formula, symmetry, system, theory, remark, result, measured
C4H6Se2, Fdd2, -, HSE06+D3(BJ), -, electron effective mass m* 1.02 m_e, -
NaSrSnNbO6, F-43m, -, AM05, -, theoretical smallest valence-to-conduction band gap at the same k-point 3.539 eV, -
FeCo3Pt, #11, at 8 GPa, PET-OMat-S (machine-learned potential), -, atomic volume 11.0 Å3/atom, -
Pt2SnSi, #11, -, PBEsol, -, ΔE_f -0.64 eV atom⁻¹, -
Ba2SrSn3O9, #65, -, PBEsol, -, volumetric mass density 6.905 g/cc; mean nearest-neighbour distance 2.215 Å; cell parameter a 5.807 Å; b-axis length 17.41 Å; cell parameter along the c axis 4.104 Å; average of the 6 shortest interatomic distances from the Sn site 2.052 Å, -
CsGaSe3, #9, -, PET-OMat-S (machine-learned potential), -, atomic volume 36.4 Å3/atom, CsGaSe3 (P21/c): volume 32.34 Å³/atom (diffraction)
Sn5Se6, #166, +1% biaxial strain in the (0001) plane, r2SCAN+rVV10, -, strain perpendicular to the (0001) plane -1.214 %, -
TiPt6Sn, #123, -, PET-OMat-S (machine-learned potential), -, C44 76.64 GPa; Voigt-Reuss-Hill Poisson ratio ν_VRH 0.340; polycrystalline longitudinal elastic wave velocity v_l 4.228 km s⁻¹; v_t (polycrystal) 2.082 km s⁻¹; Debye temperature from elastic constants 275.9 K, -
CuC2N3, #63, -, MACE-MPA-0+D3(BJ) (machine-learned potential), doubtful: it relaxed to a cell whose proportions differ from the given one's by over 8%, softest optical mode frequency at q = 0 (negative if unstable) 31.57 cm⁻¹, -
Rb2PtBrCl2I, #38, -, PET-OMat-S (machine-learned potential), -, softest optical mode frequency at q = 0 (negative if unstable) 35.81 cm⁻¹, -
Ga3AlN3P, Imm2, Cm order with 42% unlike pairs, HSE06, doubtful: it includes the strain energy of another functional's geometry, relative energy E_rel (reference: R3m ordering) 24.81 meV/atom, -
Ta4Ru2NiAl9, #99, -, PET-OMat-S (machine-learned potential), -, softest optical mode frequency at q = 0 (negative if unstable) 39.81 cm⁻¹, -
CuCAsS, #160, -, mBEEF, -, hole conductivity effective mass (directional harmonic mean) 0.562 m_e, -
fergusonite LuTaO4, #15, -1% biaxial strain in the (001) plane, r2SCAN, -, atomic volume 11.8 Å3/atom, unstrained LuTaO4 (P2/c): volume 11.92 Å³/atom (diffraction)
PuRh3, #221, +1% biaxial strain in the (110) plane, r2SCAN, -, density of states N(E) averaged over approximately E_F ± 0.2 eV 2.554 states/eV per atom; average Fermi velocity 1.683 10⁵ m/s; E_strain 3.226 meV/atom; half-trace of the in-plane stress tensor (compression negative) 3.190 GPa, -
NiAs-type IrSn, P63/mmc, at 3 GPa, SG4, -, density of states N(E) averaged over approximately E_F ± 0.2 eV 0.386 states/eV per atom; average Fermi velocity 7.920 10⁵ m/s, -